Computed values

The (100) face of ordered Hg0.2Zn0.8S0.8Se0.2 in Imm2, no. 44 (5.8-Å-thick slab) was studied in PBEsol, where its γ_surf equals 0.47 J/m^2.
Within r2SCAN, a Mg substitutional on Zr (MgZr) (6-fold site) in hexagonal ZrO in P-62m, no. 189 (1 out of 18) is found to have a ΔE_sub of 1.51 eV.
Within r2SCAN+D3(BJ), a two-dimensional crystal of Ta2S in P4/nmm, no. 129 (1-layer) is found to have an average nearest-neighbor distance of 2.599 Å, a separation of the outermost nuclei along the surface normal of 6.939 Å and an a-axis length of 3.303 Å.
Within HSE06, the (11-20) face of Ca2LuSbO6 in R-3, no. 148 (5.7-Å-thick slab) is found to have an average nearest-neighbor distance of 2.028 Å, a film thickness t from the outermost nuclear positions of 4.784 Å and a shortest nearest-neighbor distance of 1.898 Å.
Within PBEsol, Ba2ThCu2Se5 in C2/m, no. 12 is found to have a formation energy per atom of -1.45 eV/atom.
Within PBEsol0, CaAgAuGeS2Se2 in C2, no. 5 is found to have a calculated band-gap energy of 2.39 eV.
A Ta substitutional on W (TaW) in WTi2SiC4 in P3m1, no. 156 (1 out of 4) was studied in r2SCAN, where its electronic DOS in a window of about ±0.4 eV centered on the Fermi energy equals 0.249 states/eV per atom.
Within r2SCAN, a Fe substitutional on Ru (FeRu) in LaRuSbO6 in P312, no. 149 (1 out of 6) is found to have a ΔE_sub of -1.58 eV.
Within MACE-MPA-0+D3(BJ) (machine-learned potential), BaIrAlO6 in P312 is found to have a formation energy per atom of -1.97 eV/atom.
Within r2SCAN+rVV10, GaB2P3 in Cm is found to have a calculated widest band gap in the vicinity of the Fermi level of 0.472 eV and a calculated E_LUMO − E_HOMO of 0.472 eV.
Within PBEsol, Ni4AuGa3 in P4/mmm, no. 123 is found to have an electronic DOS in a window of about ±0.4 eV centered on the Fermi energy of 0.495 states/eV per atom.
Experiment gives MgGeP2 (sphalerite, F-43m) a band gap of 2.0 eV. MgGeP2 in I-42d was studied in MGGAC, where its calculated widest band gap in the vicinity of the Fermi level equals 2.129 eV and its calculated E_LUMO − E_HOMO equals 2.129 eV.
A neutral missing Sb atom (VSb) (8-fold site) in Hf2SnSb3 in P-4m2, no. 115 (24 atoms per supercell, pure elements as reference) was studied in BLYP (remark: doubtful: it includes the strain energy of another functional's geometry), where its defect formation enthalpy ΔH_f equals -0.89 eV.
A Sb substitutional on Nb (SbNb) in A15 Nb3Sn (1 out of 24) was studied in r2SCAN, where its electronic DOS in a window of about ±0.4 eV centered on the Fermi energy equals 0.856 states/eV per atom.
OsO2BrCl in Fmm2, no. 42 was studied in MACE-MPA-0 (machine-learned potential) (remark: doubtful: it includes the strain energy of another functional's geometry), where its formation energy per atom equals -0.88 eV/atom.
As measured, undoped AgNCO (Cmcm) has an optical gap of 4.0 eV (optical). A Si substitutional on O (SiO) in AgNCO in Cmcm, no. 63 (1 out of 8) was studied in HSE06+D3, where its calculated widest band gap in the vicinity of the Fermi level equals 0.941 eV, its calculated E_LUMO − E_HOMO equals 0.939 eV, its total spin moment per cell equals 2 Bohr magnetons and its largest local magnetic moment (spin contribution) equals 0.361 Bohr magnetons.